Simulation summary

Crystal, Space group, System, measured, Method, Result
cubic rubidium hexabromostannate, -, "(111) face, t_film = 6.4 Å", -, DFT-PBEsol, ionization potential 6.35 eV
stishovite (SiO2), P42/mnm, -, "a = 4.179, c = 2.665 Å (powder)", DFT-r2SCAN, a-axis length 4.185 Å; c-axis lattice parameter 2.669 Å